HSE gives As2BaO8Ti (space group P-3) (remark: doubtful: two programs disagree under PBEsol) a c-axis length of 7.706 Å.

r²SCAN predicts that AlInPSb (space group R3m) ([1-100] axis strained uniaxially by +1.2%) has a c-axis length of 41.92 Å, a theoretical density of 4.430 g/cm^3, an average nearest-neighbor distance of 2.541 Å, a shortest Sb–X distance (X in the first shell) of 2.638 Å, a maximum first-shell bond length around antimony of 2.818 Å and a mean transverse strain ε_trans of -0.304 %.

r²SCAN predicts that dihafnium sulfide (space group P63/mmc) (ε_biax = -2.4% in the (10-10) plane) has a c-axis length of 11.46 Å, a theoretical density of 11.40 g/cm^3, an average nearest-neighbor distance of 2.592 Å, a shortest Hf–X distance (X in the first shell) of 2.592 Å, a maximum first-shell bond length around hafnium of 2.608 Å and an ε⊥ (normal to the (10-10) plane) of 2.316 %. In the lab, unstrained Hf2S (P63/mmc) shows a density of 11 g/cm³ (x-ray). In the lab, unstrained Hf2S (hexagonal, P63/mmc) shows a = 3.374, c = 11.788 Å.

HSE predicts that AgGa2LiTe4 (space group I-4) ([110] axis strained uniaxially by +3.6%) has a c-axis length of 11.73 Å, a theoretical density of 5.155 g/cm^3, an average nearest-neighbor distance of 2.673 Å, a shortest Li–X distance (X in the first shell) of 2.767 Å, a maximum first-shell bond length around lithium of 2.802 Å and a mean transverse strain ε_trans of -1.092 %.

HSE predicts that HgSe4SiTl2 (space group I-42m) (ε_biax = +3% in the (100) plane) has a c-axis length of 6.990 Å, a theoretical density of 6.798 g/cm^3, an average nearest-neighbor distance of 2.631 Å, a shortest Hg–X distance (X in the first shell) of 2.739 Å, a maximum first-shell bond length around mercury of 2.739 Å and an ε⊥ (normal to the (100) plane) of -2.226 %. When unstrained HgSe4SiTl2 (tetragonal, I-42m) is measured, a = 8.003, c = 6.688 Å and the density is 7.39 g/cm³ (X-ray density).

r²SCAN gives thallium hexafluoroarsenate (space group R-3) (ε_biax = -3% in the (11-20) plane) a c-axis length of 7.299 Å, a theoretical density of 5.615 g/cm^3, an average nearest-neighbor distance of 1.881 Å, a shortest As–X distance (X in the first shell) of 1.739 Å, a maximum first-shell bond length around arsenic of 1.743 Å and an ε⊥ (normal to the (11-20) plane) of 1.932 %. Experimentally, unstrained TlAsF6 (R-3) has c = 7.59 Å (powder XRD).

r²SCAN predicts that Al3InSb4 (space group I-42m) (ε_biax = -2% in the (100) plane) has a c-axis length of 12.27 Å, a theoretical density of 4.709 g/cm^3, an average nearest-neighbor distance of 2.673 Å, a shortest In–X distance (X in the first shell) of 2.803 Å, a maximum first-shell bond length around indium of 2.803 Å and an ε⊥ (normal to the (100) plane) of 1.909 %.

r²SCAN predicts that CGe3Sn2 (space group P3m1) (ε_biax = +2.4% in the (10-10) plane) has a c-axis length of 10.12 Å, a theoretical density of 5.570 g/cm^3, an average nearest-neighbor distance of 2.315 Å, a shortest Ge–X distance (X in the first shell) of 2.017 Å, a maximum first-shell bond length around germanium of 2.576 Å and an ε⊥ (normal to the (10-10) plane) of -1.372 %.